Computed values

1. hexagonal sodium zinc antimonide (NaZnSb) (P6$_3$/mmc): DFT (PBEsol) single-crystal elastic constant C13 9.24 GPa, single-crystal elastic constant C33 24.76 GPa, single-crystal elastic constant C44 10.61 GPa, Poisson's ratio (Hill) 0.234, longitudinal wave speed c$_L$ in a polycrystal 3.549 km/s, speed of sound (shear waves, polycrystal) 2.090 km/s
2. LiLuC2O6 (R-3), +2.4% uniaxial strain along [0001]: r2SCAN+D4 ε$_s$ 10.9
3. LaEu3Po4 (Pm-3m): DFT (PBEsol) volume 35.1 Å3/atom
4. monoclinic Mg$_2$CoZn$_2$Cd (C2/m): PET-OMat-S (machine-learned potential) formation energy per atom -0.06 eV atom⁻¹
5. monoclinic bismuth bromide (BiBr$_3$) (C2/m): r2SCAN meta-GGA calculated electronic band gap 3.06 eV
6. tetragonal LaY$_2$O$_4$I (P4/mmm): r2SCAN meta-GGA volume 19.2 Å3/atom
7. tetragonal K$_2$Ba$_2$BiSb (P$\bar{4}$m2): DFT (PBEsol) (remark: doubtful) orientationally averaged electronic relative permittivity ε$_r$,∞ 6.549, orientationally averaged refractive index in the long-wavelength limit 2.559
8. monoclinic Ba$_2$LaZrO$_6$ (C2/m): r2SCAN meta-GGA (remark: without LO-TO splitting) highest Γ-point phonon frequency 679 cm^-1
9. orthorhombic AlGa$_2$NAs$_2$ (Imm2): DFT-LDA lowest ω$_{opt}$(Γ) (< 0 if imaginary) 65.80 cm^-1
10. monoclinic MnWPt$_{10}$ (C2/m): r2SCAN-L (remark: not the ground state) calculated electronic band gap 0.00 eV
11. tetragonal VCuGa$_2$ (P4/mmm): DFT (PBEsol) bulk modulus 152 GPa
12. orthorhombic ordered W$_{0.5}$Mo$_{0.5}$Rh (Pmmm): r2SCAN meta-GGA total EPC strength λ 0.360, electronic mean free path ℓ at 300 K 12.36 nm
13. tetragonal ordered GaAs$_{0.8}$Sb$_{0.2}$ (I$\bar{4}$m2): DFT-LDA calculated lowest direct bandgap 0.157 eV
14. tetragonal LaPtGe$_2$Si (I4mm): HSE06 hybrid DFT lowest ω$_{opt}$(Γ) (< 0 if imaginary) 90.57 cm^-1
15. HfAuAl (P-6m2): r2SCAN meta-GGA ρλ figure of merit for basal-plane transport 16.22 10⁻¹⁶ Ω m², product of resistivity and electron mean free path along the c direction 10.56 10⁻¹⁶ Ω m²
16. hexagonal NaNbS$_2$ (P$\bar{6}$m2): DFT (PBEsol) volume 17.5 Å3/atom [experiment: NaNbS2 (P63/mmc): volume 17.81 Å³/atom (diffraction)]